HSE06 predicts that HgIn2Se4 (I-4) has a lattice constant a of 5.952 Å and a unit-cell parameter c of 11.682 Å. Experiment gives it a = 5.764, c = 11.8 Å (defect chalcopyrite, 298 K).

revPBE gives body-centered cubic Ba a cell volume per atom of 67.0 Å³ per atom. Experiment gives it a volume of 62.50 Å³/atom (5 K, diffraction).

revPBE+D3 gives alpha-GeSe (Pnma, No. 62) (remark: D3 may have made this false) a formation energy from the elements of -0.31 eV/atom. Measurements on it find a formation enthalpy of -50.3 kJ/mol (298.15 K, fluorine combustion calorimetry).

rVV10 predicts that Ba$_{2}$V$_{2}$Te$_{2}$O$_{11}$ (P2$_{1}$/m, No. 11) has a formation energy from the elements of -2.34 eV/atom.

HSE06 gives LiCu$_{3}$TiS$_{4}$ (P$\bar{4}$3m, No. 215) a lattice constant a of 5.519 Å. When it is measured, a = 5.506 Å (single crystal, 293 K, single-crystal X-ray diffraction).

mBJ gives cadmium thiogallate (CdGa$_{2}$S$_{4}$) (at the r2SCAN geometry) a calculated E$_{gap}$ of 3.50 eV. Experiment gives it a band gap of 3.44 eV (defect chalcopyrite, 298 K).

PBE+D3 gives inverse spinel CoFe$_{2}$O$_{4}$ (Imma, No. 74) (remark: D3 may have made this false) a shear modulus of a randomly oriented polycrystal of 57.2 GPa, an E$_{iso}$ of 155 GPa and a Poisson coefficient ν in the isotropic approximation of 0.354. Experiment gives CoFe2O4 (Fd-3m) a Poisson's ratio of 0.307 (polycrystal, 95% dense, ultrasonic longitudinal and transverse speeds).

r2SCANh gives Ag$_{2}$MoO$_{4}$ (Fd$\bar{3}$m, No. 227) a lattice constant a of 9.300 Å. In experiments on it, a = 9.28 Å (H1_1 (spinel type), diffraction).

PBE predicts that CeNiC$_{2}$ (Amm2, No. 38) has a lattice constant a of 3.837 Å, a b-axis length of 4.540 Å and a unit-cell parameter c of 6.004 Å. Measurements on it find a = 3.875, b = 4.548, c = 6.16 Å (orthorhombic CeNiC2-type, 300 K, Amm2 setting, powder XRD, on the paper's own axes).

vdW-DF-cx predicts that cubic perovskite BaZrO$_{3}$ has a cell volume per atom of 14.7 Å³ per atom. Experiment gives it a volume of 14.73 Å³/atom (diffraction).

r2SCANh predicts that zincospiroffite (Zn$_{2}$Te$_{3}$O$_{8}$) has a cell volume per atom of 14.7 Å³ per atom. As measured, Zn2Te3O8 (C2/c) has a volume of 14.82 Å³/atom (diffraction).

rVV10 gives EuZn$_{2}$P$_{2}$ (P$\bar{3}$m1, No. 164) a longitudinal acoustic velocity (v$_{L}$) of 4.56 km s⁻¹, a v$_{T}$ of 2.61 km s⁻¹ and a Debye temperature (Θ$_{D}$) of 316 K.

HSEsol gives Na$_{2}$In$_{2}$GeS$_{6}$ (Cc, No. 9) a formation energy from the elements of -0.87 eV/atom.

r2SCAN+rVV10 gives full-Heusler Co$_{2}$MnSn a formation energy from the elements of -0.17 eV/atom. As measured, Co2MnSn (Fm-3m) has a formation enthalpy of -62.41 kJ/mol (powder, 298 K, high-temperature direct synthesis calorimetry).

vdW-DF3-opt2 predicts that wolframite InNbO$_{4}$ has a cell volume per atom of 12.2 Å³ per atom. Experiment gives it a volume of 11.96 Å³/atom (diffraction).

B3LYP gives hexagonal HoMnO$_{3}$ (P6$_{3}$cm, No. 185) an elastic stiffness constant C$_{33}$ of 330 GPa, an elastic stiffness constant C$_{44}$ of 105 GPa and an elastic stiffness constant C$_{66}$ of 63.8 GPa.

r2SCAN0 gives CsGdZnTe$_{3}$ (Cmcm, No. 63) a lattice constant a of 4.458 Å, a b-axis length of 17.009 Å and a unit-cell parameter c of 11.832 Å. In the lab, it shows a = 4.416, b = 16.715, c = 11.699 Å (153 K, diffraction, on the paper's own axes).

PBE0 predicts that fluorite EuF$_{2}$ (remark: in its own antiferromagnetic order) has a net magnetization of 0.00 μB per atom.

vdW-DF-cx predicts that zinc-blende GaAs (F$\bar{4}$3m, No. 216) (remark: without LO-TO splitting) has a top zone-centre optical mode of 261 cm-1. In experiments on GaAs (F-43m), the highest zone-centre phonon is 268.2 cm⁻¹ (far-infrared ellipsometry).

HSEsol predicts that thenardite (Na$_{2}$SO$_{4}$) (Fddd, No. 70) (remark: of the electrons alone, at long wavelengths) has a n of 1.47 and a double refraction of 0.0150. In the lab, Na2SO4 (Fddd) shows a refractive index of 1.48 (at 589 nm) and a size of the birefringence of 0.015 (thenardite, single crystal, at 589 nm).

HSE06+D3 gives tetragonal perovskite BaTiO$_{3}$ a shear modulus of a randomly oriented polycrystal of 99.9 GPa, an E$_{iso}$ of 245 GPa, a Poisson coefficient ν in the isotropic approximation of 0.225, an elastic stiffness constant C$_{11}$ of 330 GPa, an elastic stiffness constant C$_{12}$ of 113 GPa and an elastic stiffness constant C$_{13}$ of 95.1 GPa. Experiment gives BaTiO3 (P4mm) a shear modulus of 37 GPa (298 K), a Young's modulus of 110 GPa, a Poisson's ratio of 0.31 (polycrystal), a C11 of 243 GPa (tetragonal, 298 K), a C12 of 108 GPa (tetragonal, single crystal, 296 K) and a C13 of 123 GPa (tetragonal, single crystal, constant electric field).

revPBE predicts that orthorhombic YFeO3 (Pnma) has a lattice constant a of 5.678 Å, a b-axis length of 7.721 Å and a unit-cell parameter c of 5.324 Å. As measured, it has a = 5.601, b = 7.613, c = 5.285 Å (295 K, powder XRD, on the paper's own axes).

r2SCAN+D4 predicts that NaInTe$_{2}$ (I4/mcm, No. 140) has a calculated E$_{gap}$ of 0.99 eV.

vdW-DF3-opt2 predicts that CsCl-type CsBr has a formation energy from the elements of -1.86 eV/atom. Measurements on it find a formation enthalpy of -94.64 kcal/mol, or -2.052 eV/atom (298 K).

HSE06+D3 gives spinel Na$_{2}$WO$_{4}$ a lattice constant a of 9.008 Å. Measurements on Na2WO4 (Fd-3m) find a = 9.13 Å (298 K, time-of-flight neutron powder diffraction).

r2SCANh predicts that rock-salt NiO has a calculated E$_{gap}$ of 4.02 eV. As measured, it has a band gap of 3.7 eV (rock salt).

G0W0 from PBE gives LBO (LiB$_{3}$O$_{5}$) (at the r2SCAN geometry) a calculated minimum direct energy gap of 9.73 eV. In experiments on it, the band gap is 7.75 eV (298 K, direct).

vdW-DF3-opt2 predicts that K$_{4}$Nb$_{6}$O$_{17}$ (Pna2$_{1}$, No. 33) has a cell volume per atom of 15.5 Å³ per atom. Experimentally, it has a volume of 15.55 Å³/atom (diffraction).

LC-ωPBE predicts that orthorhombic LaGaO$_{3}$ (Pnma, No. 62) (at the r2SCAN geometry) has a calculated E$_{gap}$ of 10.97 eV. Experimentally, LaGaO3 (Pnma) has a band gap of 4.4 eV (orthorhombic perovskite).

HSEsol gives K2Mo2O7 (P-1) (remark: of the electrons alone, at long wavelengths) a n of 1.74 and a double refraction of 0.192.

revPBE gives filled skutterudite CeFe4P12 (Im-3) a lattice constant a of 7.820 Å. In the lab, it shows a = 7.791 Å (single crystal, 300 K, synchrotron X-ray azimuthal scan).

revPBE gives rock-salt ScN (Fm-3m) a cell volume per atom of 11.7 Å³ per atom. Experimentally, ScN (Fm-3m) has a volume of 10.94 Å³/atom (diffraction).